Compound	Space group	Case	measured	Theory	Remark	Result
Zn$_{3}$S$_{2}$Se	No. 156	(11$\bar{2}$0) slab, 3.9 Å film	-	PBEsol	-	average distance from each atom to its closest neighbor 2.264 Å; slab thickness between the outermost nuclei 2.537 Å; shortest interatomic distance d$_{min}$ 2.239 Å
rocksalt lithium chloride	-	magnesium at the lithium position, 1 in 27	-	PBEsol	-	net magnetic moment of the simulation cell (spin only) 1 μ_B; maximum atom-resolved spin moment 0.289 μ_B
In$_{4}$GaPAs$_{4}$	No. 44	(010) slab, 6.3 Å film	-	PBE	-	electron affinity χ 4.6 eV
WSSe	No. 12	2D slab, 2 layers	WSSe (alloy, P63/mmc): optical gap = 1.77 eV (1 layer, micro-photoluminescence peak)	HSE06@PBE	-	calculated minimum direct band gap 1.967 eV
GaAl$_{4}$As$_{5}$	No. 44	(100) slab, 4.1 Å film	-	HSE06@PBE	-	ionisation energy 6.0 eV
CuPt-ordered Ga$_{2}$PAs	No. 160	cadmium at the gallium position (next to 3 As and 1 P), 1 in 14	-	LDA	doubtful: it includes the strain energy of another functional's geometry	ΔE$_{sub}$ 1.4 eV
NbWSi4	C2/m	(100) surface, 8.0 Å film	-	PBE	-	DOS near E$_{F}$ (about ±0.2 eV) 0.584 states/eV per atom
VNbC2	R-3m	-	-	PET-MAD-S 1.6 (machine-learned potential)	-	volume 10 Å3/atom
rocksalt caesium chloride	No. 225	(110) slab, 9.7 Å film	-	PBE	-	electron affinity χ 1.2 eV
Nb$_{2}$WMo$_{2}$	No. 42	(010) slab, 4.6 Å film	-	PBE	-	surface energy 2.6 J/m²
titania(B)	-	(100) slab, 17.5 Å film	TiO2 (rutile, P42/mnm): electron affinity = 4 eV (single crystal, derived from Au barrier height, assuming effective mass 9 m0, Au Schottky barrier)	BLYP	-	electron affinity χ 4.3 eV
Tl$_{2}$O (thallous oxide)	No. 166	2D slab, 4 layers	-	PBE+D3(BJ)	-	average distance from each atom to its closest neighbor 2.557 Å; geometric thickness (center to center of the outermost atoms) 22.01 Å; average spacing between adjacent layers 6.320 Å